DFT results

C18H8N4O2 (C2/m); HSE06+D3(BJ); theoretical smallest direct gap 2.815 eV
BaSr3Zr4O12 (P-42m); HSE; theoretical smallest direct gap 5.173 eV
Si3Ge4 (C2/m), at 4 GPa; SCAN; theoretical smallest direct gap 1.138 eV
trigonal Al$_{5}$As$_{3}$InP$_{3}$ (P3m1); HSE; theoretical smallest direct gap 2.049 eV
tetragonal B$_{2}$CSe (I$\bar{4}$2d), in the B$_{2}$CS lattice; HSE; theoretical smallest direct gap 1.513 eV; orientationally averaged effective hole mass (harmonic average) 0.323 m_0
rhombohedral Mn$_{2}$O$_{6}$SnZn (R3), spin-restricted; HSE; theoretical smallest direct gap 1.632 eV
corundum-type Mg4Ta2O9 (P-3c1), P-3c1 order with 50% unlike pairs; HSE06@PBE; theoretical smallest direct gap 6.183 eV
K2Se5 (C2/m); r²SCAN; theoretical smallest direct gap 1.326 eV
orthorhombic BaO$_{8}$Sr$_{5}$Zr (Immm); AM05; theoretical smallest direct gap 3.351 eV
monoclinic Br$_{2}$Cl$_{2}$In$_{2}$Pb (C2/m), +1.2% isotropic strain within the (001) plane; TPSS; theoretical smallest direct gap 1.834 eV
triclinic C$_{15}$H$_{10}$O$_{2}$ (P$\bar{1}$); HSE06+D3; theoretical smallest direct gap 2.571 eV
tetragonal As$_{2}$AuBa$_{4}$Cu (P4/mmm); HSE12s; theoretical smallest direct gap 0.998 eV
monoclinic B$_{2}$Br$_{5}$Cl (Pm); evGW0@r²SCAN; theoretical smallest direct gap 7.601 eV
rhombohedral S$_{12}$WY$_{6}$ (R$\bar{3}$); B3PW91; theoretical smallest direct gap 1.797 eV
tetragonal CdGeK$_{2}$Te$_{4}$ (I$\bar{4}$2m); CAM-B3LYP; theoretical smallest direct gap 4.077 eV
C18H12N2S2 (P-1); HISS; theoretical smallest direct gap 1.405 eV; orientationally averaged effective hole mass (harmonic average) 1.419 m_0
orthorhombic IN$_{3}$ (Cmc2$_{1}$), at 4 GPa; HSE06+D3; theoretical smallest direct gap 2.579 eV; orientationally averaged effective hole mass (harmonic average) 3.510 m_0
monoclinic Al$_{7}$As$_{7}$InP (Cm); HSE; theoretical smallest direct gap 2.124 eV
monoclinic C$_{2}$H$_{6}$Hg (P2$_{1}$/c), [001], [010] shear strain component = +1.12%; rVV10; theoretical smallest direct gap 3.785 eV
C46H26Br6N8O12 (P-1), at 1 GPa; DD-r²SCANH; theoretical smallest direct gap 3.225 eV
monoclinic Ga$_{4}$InN$_{5}$ (Cm); HSE; theoretical smallest direct gap 2.260 eV; vs experiment: Ga4InN5 (alloy, P63mc): band gap 2.66 eV (film, 45 nm, band-edge photoluminescence peak)
orthorhombic Ag$_{2}$SSe$_{2}$Sn (Cmc2$_{1}$), [010], [100] shear strain component = +1.12%; HSE; theoretical smallest direct gap 0.958 eV; strain energy 0.132 meV atom⁻¹; shear stress τ 0.140 GPa
trigonal CsKSeTe (P3m1); HSE; theoretical smallest direct gap 1.806 eV; orientationally averaged effective hole mass (harmonic average) 1.875 m_0
triclinic C$_{24}$H$_{22}$N$_{2}$O$_{4}$ (P$\bar{1}$), at 1.5 GPa; DD-r²SCANH; theoretical smallest direct gap 3.396 eV
rhombohedral As$_{2}$BaO$_{4}$ (R$\bar{3}$m); HSE06+D3; theoretical smallest direct gap 3.887 eV
monoclinic GaI$_{4}$In$_{2}$Rb (P2/m); HSE; theoretical smallest direct gap 2.128 eV
C4H12Al2B12Cl12 (P21/c), at 3 GPa; rVV10; theoretical smallest direct gap 3.008 eV
rhombohedral Ge$_{3}$N$_{8}$Si$_{3}$ (R3), +3% [0001] uniaxial strain, lateral dimensions fixed; evGW@r²SCAN; theoretical smallest direct gap 5.212 eV
Cu4Hg2SiGeS4Se4 (P1), -0.8% biaxial strain in the (010) plane; HSE; theoretical smallest direct gap 1.120 eV; strain energy 1.256 meV atom⁻¹; average in-plane stress (tensile positive) -1.101 GPa
SrSbVO5 (P-1), -1% biaxial strain in the (100) plane; HSE; theoretical smallest direct gap 3.728 eV; strain energy 0.795 meV atom⁻¹; average in-plane stress (tensile positive) -0.679 GPa
InAlPAs (Pmm2); GW (G₀W₀@LDA); theoretical smallest direct gap 1.498 eV
Au3PSe4 (Pmn21); SOGGA11-X; theoretical smallest direct gap 2.395 eV